Task: estimate the DFT (PBE) result for the molybdenum tungsten oxide MoW2O9 (Cmmm) (+3% [001] uniaxial strain).
Answer: calculated smallest direct gap 1.036 eV

Task: estimate the DFT (PBEsol) result for fluorite TiO2.
Answer: calculated smallest direct gap 1.870 eV
In experiments on TiO2 (anatase, I41/amd), the smallest direct gap is 3.5 eV.

Q: What does GW (G₀W₀@PBE) give for AlIn3P4 (P-43m)?
A: The calculated smallest direct gap is 1.849 eV.
Experimentally, AlIn3P4 (alloy, P63mc) has a band gap of 2.05 eV (nanostructure, 300 K, cathodoluminescence).

Q: What does DFT (PBE) give for the zirconium tin oxide ZrSnO4 (Cmmm) ((010) in-plane biaxial strain of -3%)?
A: The calculated smallest direct gap is 2.529 eV.